Calculated properties

C8H8BrNS2 (P21) was studied in rVV10, where its cell volume per atom equals 11.9 Å³ per atom. Zr2AuIn3 (R-3m) was studied in r²SCAN, where its power reflection coefficient at 589 nm equals 46.46 %, its extinction coefficient at 589 nm equals 2.466, its 193 nm refractive index equals 1.153 and its extinction coefficient at 193 nm equals 2.333. Within r²SCAN, Pd8Sn2Bi (C2/m) (+0.8% uniaxial strain along [100]) is found to have a maximum first-shell bond length around tin of 2.762 Å and a ⟨ε⊥⟩ of -0.293 %. Within GGA-PBEsol, In2Cu (P-3m1) is found to have a cell volume per atom of 20.6 Å³ per atom. Within HSE06+D3(BJ), Hf2Sn3S4Se6 (P3m1) (+1.5% (0001) biaxial strain) is found to have a computed energy gap of 1.29 eV. Within HSE06+D3, WSe2 (P-6m2) (+3% biaxial strain in the (0001) plane, other dimensions held) is found to have a computed energy gap of 1.29 eV. In the lab, unstrained WSe2 (phase not stated) shows a band gap of 1.2 eV (multilayer, approximate). Within SCAN, InAl4As4Sb (R3m) (+1% biaxial strain in the (0001) plane) is found to have a direction-averaged hole mass mh (harmonic mean) of 0.241 m_e. C4Cl4S3 (P-1) (pressurized to 4.5 GPa) was studied in HSE06+D3(BJ), where its computed energy gap equals 2.61 eV. Within WC, Hf3NiC (Cmcm) (remark: doubtful: it includes the strain energy of another functional's geometry) is found to have an enthalpy of formation of -0.66 eV atom⁻¹. Within HSE, AuInS2 (P42/m) is found to have an enthalpy of formation of -0.46 eV atom⁻¹. Within r²SCAN, Na2ZrSeO6 (R-3) (fixed Na2ZrTeO6 cell) is found to have a computed energy gap of 1.74 eV. AuCuF6 (R-3) was studied in SevenNet-l3i5 (machine-learned potential), where its elastic stiffness c44 equals 17.23 GPa, its polycrystalline Poisson's ratio ν (Hill average) equals 0.278, its longitudinal wave velocity of the polycrystalline aggregate equals 2.674 km/s, its aggregate shear-wave velocity VS equals 1.483 km/s and its Debye temperature (elastic) equals 205.2 K. Within r²SCAN, ordered Ga0.5Al0.5S (I4/mcm) is found to have an electron band mass of 0.28 m_e. IrInF6 (R-3m) was studied in HSE, where its computed energy gap equals 3.96 eV. Lu3O4I (P4/mmm) was studied in GGA-PBEsol (remark: doubtful), where its direction-averaged hole mass mh (harmonic mean) equals 1.148 m_e. Within MACE-MPA-0 (machine-learned potential), UGa3 (P4/mmm) (remark: not the ground state) is found to have a frequency of the highest optical mode at Γ in the computed cell of 172.4 cm-1. Within GGA-PBEsol, Ti (Fd-3m) is found to have a magnetic moment of 1.08 Bohr magnetons per atom. Within HSE, Ca3CdO4 (Pmmm) is found to have a computed lowest direct bandgap of 4.166 eV, a direction-averaged hole mass mh (harmonic mean) of 1.039 m_e and a median energy of optical excitations of 10.40 eV. Within r²SCAN, ordered In0.5Ga0.5S0.5Se0.5 (Pmn2_1) (+2% (001) biaxial strain) is found to have a total energy per atom referenced to zero strain of 2.823 meV/atom and a mean in-plane stress σ∥ (positive = tensile) of 0.998 GPa. UPSe (P4/nmm) (uniaxial [001] strain of +2.4%) was studied in PBEsol+SOC, where its magnetic moment equals 0.54 Bohr magnetons per atom. When unstrained UPSe (I4/mmm) is measured, the saturation moment per atom is 0.3433 μB (5 K, spontaneous moment from easy-axis magnetisation). Ta4SnC2As (P-6m2) (+1.6% biaxial strain in the (0001) plane) was studied in r2SCAN+SOC, where its N(E) within ~0.2 eV of EF equals 0.323 states/eV per atom. Within r²SCAN, GePb8C3 (P3m1) is found to have an enthalpy of formation of 0.77 eV atom⁻¹. Within r²SCAN, GaAlO3 (Pnma) (on the lattice of ScAlO3) is found to have a median energy of optical excitations of 10.56 eV. Within GW (G0W0 from r2SCAN), ordered Pb2CdTe0.5S0.5Se2 (C2) (+1.6% biaxial (100) strain at constant perpendicular cell length) is found to have a computed lowest direct bandgap of 1.117 eV. Ni5CuGa4 (P4/mmm) was studied in r²SCAN, where its length of lattice vector a equals 2.880 Å, its c-axis lattice parameter equals 14.13 Å, its ρ_calc equals 9.014 g/cc and its average nearest-neighbor distance equals 2.469 Å. Pb2SnTiO6 (P4mm) was studied in r²SCAN, where its cell volume per atom equals 13.3 Å³ per atom. Ag3Cd2SbO6 (C2/m) (fixed Ag3Cd2BiO6 cell) was studied in GGA-PBEsol, where its compression modulus equals 88 GPa. Within PBEsol+SOC, W3Pd2 (I4/mmm) is found to have an enthalpy of formation of 0.10 eV atom⁻¹. Within r²SCAN, Ag2CdPbS3Te (Cm) is found to have a cell volume per atom of 27.4 Å³ per atom. Sc2S3 (Fddd) (+2.4% biaxial (001) strain at constant perpendicular cell length) was studied in GGA-PBEsol, where its computed energy gap equals 0.91 eV. Experiment gives unstrained Sc2S3 (Fddd) a band gap of 2.8 eV. Within GGA-PBEsol, an atomically thin sheet of ordered GeSe0.5Te0.5 (remark: without LO-TO splitting) is found to have a highest phonon wavenumber at q = 0 (without LO–TO splitting) of 226 cm-1. Within DFT-LDA, ordered PuSe0.25S0.75 (Pm-3m) is found to have a magnetic moment of 2.69 Bohr magnetons per atom.